Crystal, Symmetry, System, Theory, Volume [Å³/atom], measured
hexagonal CdTe, "P6₃mc, hexagonal", +1% uniaxial strain along [1-100], DFT-LDA, 34, unstrained CdTe (F-43m): volume = 34.01 Å³/atom (diffraction)
C15 ZrMo₂, "Fd-3m, cubic", -0.8% biaxial strain in the (001) plane, r2SCAN meta-GGA, 18, unstrained ZrMo2 (Fd-3m): volume = 18.36 Å³/atom (diffraction)
orthorhombic CdZn₉, "Amm2, orthorhombic", at 5 GPa, r2SCAN meta-GGA, 14, -
cubic V₄FeS₈, "F-43m, cubic", -, SevenNet-0 (machine-learned potential), 17, -
tetragonal NaBiHf₂O₆, "P4/mmm, tetragonal", at 20 GPa, PET-OMAD-S (machine-learned potential), 12, -
monoclinic MoIrGe₂, "P2₁, monoclinic", -, DFT (PBEsol), 15, -
monoclinic Ca₂CoAl₃O₈, "P2₁, monoclinic", -, PBE+U, 13, -
WS2, P63/mmc, -, PET-OMAD-S+D3(BJ) (machine-learned potential), 17, volume = 17.68 Å³/atom (diffraction)
tetragonal HfSiO₄, "P-4m2, tetragonal", -, SevenNet-l3i5 (machine-learned potential), 10, HfSiO4 (I41/amd): volume = 10.73 Å³/atom (diffraction)
orthorhombic Ni₂GaAs, "Pmn2₁, orthorhombic", -, PET-OMAD-S (machine-learned potential), 13, -
cubic BiFeO₃, "Pm-3m, cubic", -, PET-OMat-S (machine-learned potential), 12, "BiFeO3 (R3c): volume = 12.40 Å³/atom (10 K, diffraction)"
monoclinic Ga₃AlO₆, "Cm, monoclinic", +1.2% uniaxial strain along [100], DFT (PBEsol), 10, -